Computed values

## rocksalt MgS (Fm$\bar{3}$m)
PBEsol+D3(BJ)-ATM results
average high-frequency dielectric constant: 5.536
polarization-averaged long-wavelength refractive index: 2.353
signed birefringence (n$_{ε}$ − n$_{ω}$): 0.000
measured: electronic permittivity 5.1 (rock salt), refractive index 2.271 (B1, at 589 nm)

## Cs$_{3}$I$_{9}$Sb$_{2}$ (P$\bar{3}$m1), (0001) plane strained biaxially by +2.4%
PBE results
average high-frequency dielectric constant: 4.936
polarization-averaged long-wavelength refractive index: 2.222

## O$_{2}$Ti (Pnma)
PBEsol results
average high-frequency dielectric constant: 4.350
measured: O2Ti (P42/mnm): electronic permittivity 6.34 (average over crystal directions)

## AlN$_{2}$Y (P3m1)
PBE+D2 results
average high-frequency dielectric constant: 6.118
polarization-averaged long-wavelength refractive index: 2.474
signed birefringence (n$_{ε}$ − n$_{ω}$): -0.137